Computed values

rhenium boride Re3B4 (Cmcm), (110) surface
functional: r2SCAN
work function: 4.81 eV

defect chalcopyrite HgGa2S4 (I-4)
functional: DD-r2SCANH with spin-orbit coupling
computed bandgap energy: 3.01 eV
observed: band gap = 2.84 eV (single crystal, photoelectric measurements)

lanthanum cobalt silicide LaCoSi2 (Cmcm)
functional: r2SCAN
bulk modulus K: 107 GPa

Ge3 Na1 P3 (Pnma)
functional: HSE06
computed bandgap energy: 0.55 eV
observed: Ge3 Na1 P3 (Pmc21): optical gap = 2.06 eV (at an unstated temperature, by diffuse reflectance)

In3Te2 (R-3m)
functional: r2SCAN+rVV10
cell volume per atom: 30.2 Å^3/atom

intermetallic TaNi5 (F-43m)
functional: r2SCAN
elastic shear modulus: 117 GPa
tensile modulus: 303 GPa

Hf3TaWSi3N (P-6c2), (11-22) surface
functional: r2SCAN
work function: 3.96 eV

SrGeO3 (P-1)
functional: r2SCAN
E_f: -2.50 eV/atom

O12 Sc6 Se1 (R-3)
functional: r2SCAN
cell volume per atom: 10.9 Å^3/atom

BaSrTiO4 (P4/nmm)
functional: HSE06
computed minimum direct energy gap: 3.59 eV
computed band gap including spin-orbit coupling: 3.47 eV

silver beryllium gallium telluride AgBeGaTe3 (Cc), silver-site vacancy
functional: the study of a defect (r2SCAN+rVV10, against HSE06's band edges)
defect formation enthalpy at mid-gap E_F under the growth conditions most favourable to the defect: -0.36 eV

KCa2Ni2Ru4Si2P4 (I4/mmm)
functional: r2SCAN
ρ: 5.31 g/cm³
energy relative to the most stable decomposition products: 17 meV per atom
cohesive energy: 4.99 eV/atom
Fermi-level density of states: 0.39 per eV per atom